Calculated properties

tetragonal FeCsF4 (P4/nmm, No. 129) | r²SCAN+U | total magnetic moment per atom: 0.00 μB/atom
FeVSe2 (P-4m2) | r²SCAN+rVV10 | total magnetic moment per atom: 0.25 μB/atom
orthorhombic MoNiO4 (Cmcm, No. 63) | r²SCAN+U | total magnetic moment per atom: 0.00 μB/atom
triclinic MnAgPO4 (P-1, No. 2) | r²SCAN+U | total magnetic moment per atom: 0.00 μB/atom
triclinic V4O7F5 (P1, No. 1) | r²SCAN+U | total magnetic moment per atom: 0.00 μB/atom
triclinic AuSb2F12 (P-1, No. 2) | r²SCAN+rVV10 | total magnetic moment per atom: 0.00 μB/atom
rhombohedral FeInB2O6 (R-3, No. 148) | r²SCAN+U | total magnetic moment per atom: 0.00 μB/atom
triclinic SrCo2As2O8 (P-1, No. 2) | r²SCAN+U | total magnetic moment per atom: 0.00 μB/atom
monoclinic Ti2CrF9 (C2, No. 5) | r²SCAN+U | total magnetic moment per atom: 0.08 μB/atom
Mg2MnTeO6 (R3) | r²SCAN+U | total magnetic moment per atom: 0.00 μB/atom
Ti2VO6 (Pnnm) | r²SCAN+U | total magnetic moment per atom: 0.00 μB/atom
CuNiF5 (P-1) | r²SCAN+U | total magnetic moment per atom: 0.00 μB/atom
monoclinic NbSr3O6 (P21/c, No. 14) | r2SCAN | total magnetic moment per atom: 0.10 μB/atom
orthorhombic PdNi2O4 (Cmmm, No. 65) | r²SCAN+U | total magnetic moment per atom: 0.00 μB/atom
hexagonal CrTiP (P-62m, No. 189) | r2SCAN | total magnetic moment per atom: 0.09 μB/atom
monoclinic FeAsO4 (P21/c) | r²SCAN+U | total magnetic moment per atom: 0.00 μB/atom
EuOs2P2 (I4/mmm) | r2SCAN | total magnetic moment per atom: 1.37 μB/atom
monoclinic MnZnSi2O6 (C2/c, No. 15) | r²SCAN+U | total magnetic moment per atom: 0.00 μB/atom
tetragonal MnZrAs2O8 (I-4m2, No. 119) | r²SCAN+U | total magnetic moment per atom: 0.00 μB/atom
rhombohedral MnYBa3S6 (R-3c, No. 167) | r²SCAN+rVV10 | total magnetic moment per atom: 0.36 μB/atom
orthorhombic Pd3MnO6 (Cmmm, No. 65) | r²SCAN+U | total magnetic moment per atom: 0.00 μB/atom
double perovskite ReZnBa2O6 | r2SCAN | total magnetic moment per atom: 0.10 μB/atom; vs expt.: saturation moment per atom = 0.024 μB (powder, 2 K, SQUID magnetometry)
NiAs-type TiSe | r2SCAN | total magnetic moment per atom: 0.00 μB/atom
tetragonal Ga2FeSe4 (I-4, No. 82) | r2SCAN | total magnetic moment per atom: 0.00 μB/atom